{"compound": "NiSi2", "space_group": "Fm-3m", "system": "+2.4% uniaxial strain along [001]", "method": "MACE-MPA-0 (machine-learned potential)", "remark": "without LO-TO splitting", "top zone-centre optical mode [cm-1]": 274}
{"compound": "hexagonal Ba4OBr6", "space_group": "P63mc, No. 186", "system": "-2.25% uniaxial strain along [0001]", "method": "PBE", "cell volume per atom [Å^3/atom]": 34.8}
{"compound": "CoFe", "space_group": "P-6m2", "system": "-1.5% biaxial strain in the (0001) plane", "method": "MEAM (force field)", "energy difference ΔE with respect to the unstrained lattice [meV/atom]": 5.732, "mean in-plane normal stress in the tension-positive convention [GPa]": -5.546}
{"compound": "hcp Au", "method": "PBE", "density ρ [g/cm3]": 17.95, "mean NN distance [Å]": 2.924, "unit cell dimension a [Å]": 2.924, "unit-cell parameter c [Å]": 4.923, "min. NN distance for Au [Å]": 2.924, "lab value": "a = 2.9, c = 4.88 Å (diffraction); Au (native gold, Fm-3m): density = 19.3 g/cm³"}
{"compound": "monoclinic ScNbO4", "space_group": "P21, No. 4", "method": "MACE-MPA-0 (machine-learned potential)", "formation energy per atom [eV atom⁻¹]": -3.14}
{"compound": "tetragonal CsInS2", "space_group": "I4/mcm, No. 140", "method": "WC", "formation energy per atom [eV atom⁻¹]": -1.05}
{"compound": "half-Heusler ZrCoBi", "system": "-1.5% uniaxial strain along [110]", "method": "PET-OMAD-S (machine-learned potential)", "remark": "without LO-TO splitting", "top zone-centre optical mode [cm-1]": 228}
{"compound": "B2 ZrRu", "system": "+2.4% biaxial strain in the (001) plane", "method": "PET-OMAD-S (machine-learned potential)", "remark": "without LO-TO splitting", "top zone-centre optical mode [cm-1]": 165}
{"compound": "orthorhombic Ga2TeS", "space_group": "Ima2, No. 46", "system": "+1.5% biaxial strain in the (001) plane", "method": "PBE", "remark": "doubtful", "shortest S–neighbor distance in the first coordination shell [Å]": 2.341, "longest S bond length in the first coordination shell [Å]": 2.341}
{"compound": "monoclinic TaNb3Se8", "space_group": "P2/m, No. 10", "method": "GFN1-xTB (tight binding)", "calculated band-gap energy [eV]": 0.00}
{"compound": "orthorhombic CdZn3O4", "space_group": "Amm2, No. 38", "method": "r2SCAN", "directionally averaged hole effective mass (harmonic mean) [m_e]": 0.398}
{"compound": "trigonal Mg2Cl3Br", "space_group": "P3m1, No. 156", "method": "PBE+D3(BJ)", "ε_s": 5.7}
{"compound": "ZrS2", "space_group": "P63mc", "method": "r2SCAN+D3(BJ)", "density ρ [g/cm3]": 3.744, "mean NN distance [Å]": 2.563, "unit cell dimension a [Å]": 3.672, "unit-cell parameter c [Å]": 11.80, "mean bond length between the Zr site and its 6 nearest neighbours [Å]": 2.563, "lab value": "ZrS2 (hexagonal, P-3m1): density = 3.87 g/cm³"}
{"compound": "tetragonal Cs4TiSnCl12", "space_group": "P4/mmm, No. 123", "method": "LDA", "cell volume per atom [Å^3/atom]": 27.3}
{"compound": "tetragonal In2AlSb3", "space_group": "I-4m2, No. 119", "method": "r2SCAN", "lowest optical phonon frequency at Γ (imaginary shown as negative) [cm-1]": 41.80}
{"compound": "trigonal MgZnSSe", "space_group": "P3m1, No. 156", "system": "+1.6% uniaxial strain along [0001], other dimensions held", "method": "PBEsol+SOC", "calculated minimum vertical band gap [eV]": 1.622}